Formula  Space group  Functional  Result  measured
RbCsAt2O6  Pm  r²SCAN  energy separation between the two highest valence bands 0.69 eV  -
Er2PmNa3S6  C2/m  r²SCAN  conduction-band density-of-states effective mass 1.4 m₀; effective density of states in the conduction band at 300 K 4.1e+19 cm^-3; ΔE to next CB 0.40 eV; effective hole mass 1.1 m₀; hole density-of-states effective mass 2.2 m₀; valence-band effective DOS at 300 K 8e+19 cm^-3  -
CaLaMnSnO6  P1  HSE06  maximum absolute local magnetic moment on Mn (atomic-sphere integration) 3.34 μB  -
Co2MgSc2  P4/m  r²SCAN  DOS at EF 0.37 per eV per atom  -
TbCo5P3  Pnma  r²SCAN  atomic volume 12.1 Å³ per atom  -
Ir6MnTi5  P2/m  r²SCAN  net magnetization 0.00 μ_B/atom  -
ErHoNCl3  C2/m  r2SCAN+rVV10  first-neighbor distance r(Er–N) 2.20 angstrom; first-neighbor distance r(Ho–N) 2.26 angstrom; first-neighbor distance r(Er–Cl) 2.70 angstrom; first-neighbor distance r(Ho–Cl) 2.74 angstrom  -
ZnAl5  Amm2  r²SCAN  hyperbolic spectral bandwidth Δ(ħω) 0.00 eV; mean interband ε″ (800–2500 nm) 90  -
Rh7Mg4P6  Im-3m  r²SCAN  electric field gradient Vzz at Mg 2.78 ×10²¹ V/m²; η of the EFG at Mg 0.00; magnitude of e²qQ/h at the Mg site 13.4 MHz; frequency of the uppermost Mg NQR line 4.02 MHz; electric field gradient Vzz at P -0.49 ×10²¹ V/m²; η of the EFG at P 0.00  -
Er-124 (Cu4ErBa2O8)  -  r²SCAN  first-neighbor distance r(Cu–O) 1.82 angstrom; first-neighbor distance r(Er–O) 2.37 angstrom; first-neighbor distance r(Ba–O) 2.73 angstrom  -
SnNi5Ca  Pnma  r²SCAN  saturation magnetization 0.17 T; spin polarisation P(EF) -35 %  -
Cu2NaTeCl8  P-1  r2SCAN+U+rVV10  heat of formation -0.91 eV per atom  -
CaCoRuO6  P312  r2SCAN+U  average ruthenium spin moment with its induced spin polarisation included 1 μB  -
In3Sc2Y3  Immm  r²SCAN  plasma frequency ωp 2.68 eV; Fermi-surface rms average of vF 2.92 ×10⁵ m/s; figure of merit ρ0λ 22.1 ×10⁻¹⁶ Ω m²; lowest free-carrier plasma energy 1.73 eV; Drude plasma energy (maximum over directions) 3.09 eV; electrical resistivity times electron mean free path (ρ·λ) for transport along the best axis 17.4 ×10⁻¹⁶ Ω m²  -
CsCl-type NH4F  -  r2SCAN+rVV10 shifted to the HSE06 gap  RI (long-wavelength limit) 1.52; high-frequency relative permittivity 2.31; refractive index at 589 nm 1.53; Vd 100; energy at which direct absorption first reaches 1 per micrometre 8.93 eV; calculated excess of the optical onset over the energy gap 0.00 eV  NH4F (solid, P63mc): refractive index = 1.315 (at 589 nm)
Fe2CoRhN  P4/mmm  r²SCAN  shear modulus G 98.2 GPa; Young's modulus E 256 GPa; Poisson's ratio 0.30; D_calc 8.59 g/cc; bulk modulus (K) 217 GPa; universal elastic anisotropy (AU) 0.21  -
Ga5Cu2Y4  P2/m  r²SCAN  plasma frequency ωp 4.16 eV; Fermi-surface rms average of vF 4.60 ×10⁵ m/s; figure of merit ρ0λ 13.9 ×10⁻¹⁶ Ω m²; lowest free-carrier plasma energy 3.07 eV; Drude plasma energy (maximum over directions) 5.26 eV; electrical resistivity times electron mean free path (ρ·λ) for transport along the best axis 9.16 ×10⁻¹⁶ Ω m²  -
BaCa(CO3)2  P21/m  r²SCAN  atomic volume 13.3 Å³ per atom  volume = 13.32 Å³/atom (diffraction)
RhYGe  Cmcm  r²SCAN  plasma frequency ωp 3.41 eV; Fermi-surface rms average of vF 4.82 ×10⁵ m/s; figure of merit ρ0λ 22.4 ×10⁻¹⁶ Ω m²; lowest free-carrier plasma energy 2.50 eV; Drude plasma energy (maximum over directions) 3.94 eV; electrical resistivity times electron mean free path (ρ·λ) for transport along the best axis 17.9 ×10⁻¹⁶ Ω m²  -
AmCrO4  I41/amd  HSE06  calculated minimum direct band gap 1.41 eV  -
PbS  P63/mmc  r2SCAN+rVV10  hull distance 154 meV/atom; cohesive energy Ec 3.61 eV per atom; D_calc 6.23 g/cc; spin-orbit-corrected formation energy per atom -0.403 eV per atom  PbS (Fm-3m): cohesive energy = 570 kJ/mol (heats of formation), formation enthalpy = -100.4 kJ/mol, or -0.5203 eV/atom (298 K); PbS (galena, Fm-3m): density = 7.57 g/cm³ (X-ray cell)
InZnPt  P-62m  r²SCAN  unscreened intraband plasma energy 5.48 eV; minimum unscreened plasma energy over polarizations 5.42 eV; ħω of the lowest plasmon 12.08 eV; Q_LSP (−ε′/ε″) at 633 nm 1.4; solar absorptance of an opaque sample 22 %; luminous transmittance of a 10 nm thick film 25 %  -
AlNb4C2S  P-6m2  r²SCAN  reflectivity at 450 nm 51 %; reflectivity at 550 nm 44 %; reflectivity at 633 nm 54 %; reflectivity at 650 nm 56 %  -
NiCuGa2  Pnma  r²SCAN  CIELAB lightness L* 81; a* -3; colour coordinate b* 5; C*ab 6  -